Within r2SCAN+D3(BJ), C$_{6}$H$_{3}$Cl$_{3}$ [C2/c] is found to have a volume of 14 Å³ per atom.

Y$_{2}$Ag$_{2}$ZrTiS$_{8}$ [C2/m] was studied in MACE-MPA-0 (machine-learned potential), where its volume equals 23 Å³ per atom.

Within HISS, Heusler MnCo$_{2}$Ge (-1% biaxial strain in the (111) plane) (remark: doubtful) is found to have a volume of 14 Å³ per atom.

CrNb4 [C2/m] was studied in DFT (PBEsol), where its volume equals 16 Å³ per atom.

IrWO$_{4}$ [I4$_{1}$md] (+1.6% uniaxial strain along [100]) was studied in DFT (r2SCAN), where its volume equals 11 Å³ per atom.

Within HSEsol, Ti$_{5}$Co$_{2}$ [C2/c] (at 10 GPa) (remark: doubtful: the cell's symmetry or starting geometry may have kept it from a lower structure) is found to have a volume of 14 Å³ per atom.

Within DFT (r2SCAN), Pb$_{5}$SnZnTe$_{7}$ [R3m] is found to have a volume of 34 Å³ per atom.

Within hybrid DFT (HSE06), InAl$_{4}$P$_{4}$As [I$\bar{4}$] is found to have a volume of 22 Å³ per atom.

hexagonal WSi2 [P6222] (+2% uniaxial strain along [0001]) was studied in SCAN, where its volume equals 13 Å³ per atom. Experiment gives unstrained WSi2 (I4/mmm) a volume of 13.48 Å³/atom (diffraction).

KLaSiSe2S2 [P21] was studied in DFT (PBEsol), where its volume equals 27 Å³ per atom.

Within MACE-MPA-0 (machine-learned potential), RuRh$_{2}$Ga$_{3}$ [P4/mmm] is found to have a volume of 14 Å³ per atom.

Within DFT (PBEsol), Nb$_{3}$VCrN$_{5}$ [R3m] is found to have a volume of 10 Å³ per atom.

Within DFT (PBEsol), NaLaRuH$_{6}$ [F$\bar{4}$3m] is found to have a volume of 10 Å³ per atom.

Within rVV10, beta-indium monoselenide [P6$_{3}$/mmc] (+1% uniaxial strain along [0001]) is found to have a volume of 31 Å³ per atom.

Within DFT (r2SCAN), In$_{2}$Ga$_{3}$Al$_{3}$As$_{8}$ [P3m1] (-0.8% biaxial strain in the (10-10) plane) is found to have a volume of 24 Å³ per atom.

Cu2HgSnS2Se2 [P1] (at 2 GPa) was studied in PET-OMat-S (machine-learned potential), where its volume equals 23 Å³ per atom.

Sr$_{2}$RuRhO$_{6}$ [R$\bar{3}$] was studied in DFT (r2SCAN), where its volume equals 12 Å³ per atom.

magnetite (Fe3O4) [Fd-3m] (+2% uniaxial strain along [110]) was studied in MACE-MPA-0 (machine-learned potential), where its volume equals 12 Å³ per atom. As measured, unstrained Fe3O4 (Fd-3m) has a volume of 10.57 Å³/atom (293 K, diffraction).

Within PET-OMat-S (machine-learned potential), Cr$_{2}$Au$_{5}$Si [Pbam] (remark: not the ground state) is found to have a volume of 17 Å³ per atom.

Within WC, V$_{7}$Ge [Pm$\bar{3}$] is found to have a volume of 13 Å³ per atom.

LaCoGe$_{3}$ [I4mm] (-2% biaxial strain in the (001) plane) was studied in PET-OMat-S (machine-learned potential), where its volume equals 18 Å³ per atom. In the lab, unstrained LaCoGe3 (I4mm) shows a volume of 18.67 Å³/atom (diffraction).

Ta4AlW5 [P4/mmm] (-1.2% biaxial strain in the (100) plane) was studied in EAM (force field), where its volume equals 17 Å³ per atom.

Within hybrid DFT (HSE06), Pt5Cu [P-62m] is found to have a volume of 15 Å³ per atom.

SrTiSb [I4/mmm] was studied in DFT (r2SCAN), where its volume equals 28 Å³ per atom.

Sn$_{2}$BiSbTe$_{5}$ [P1] (P1 order with 67% unlike pairs) was studied in DFT (PBEsol), where its volume equals 33 Å³ per atom.

cubic double perovskite strontium aluminum tantalate (+1% biaxial strain in the (110) plane) was studied in DFT (PBEsol), where its volume equals 12 Å³ per atom.

Ge4SPoTe2 [Fmm2] was studied in DFT (r2SCAN), where its volume equals 27 Å³ per atom.

Au$_{2}$CdGeSe$_{3}$Te [Cm] was studied in PET-MAD-S 1.6 (machine-learned potential), where its volume equals 27 Å³ per atom.

Ru2CoNiSi4 [Cmmm] (+1% biaxial strain in the (010) plane) was studied in DFT (PBEsol), where its volume equals 12 Å³ per atom.

Within PET-MAD-S 1.6 (machine-learned potential), GeSnO$_{4}$ [C2] (at 7.5 GPa) is found to have a volume of 13 Å³ per atom.

CsCl-type LaIn [Pm-3m] was studied in MACE-MPA-0 (machine-learned potential), where its volume equals 31 Å³ per atom.

Within r2SCAN+SOC, LaLu5IrTe2 [Amm2] is found to have a volume of 26 Å³ per atom.